Benchmark for NdCo9Si4 (I4/mcm)

Lattice constant a. Calculations give 7.734 Å with GGA-PBE. In the lab it is 7.788 Å (tetragonal derivative of NaZn13 type, x-ray diffraction).

Lattice constant c. Calculations give 11.47 Å with GGA-PBE. Experiment gives 11.509 Å (tetragonal derivative of NaZn13 type, x-ray diffraction).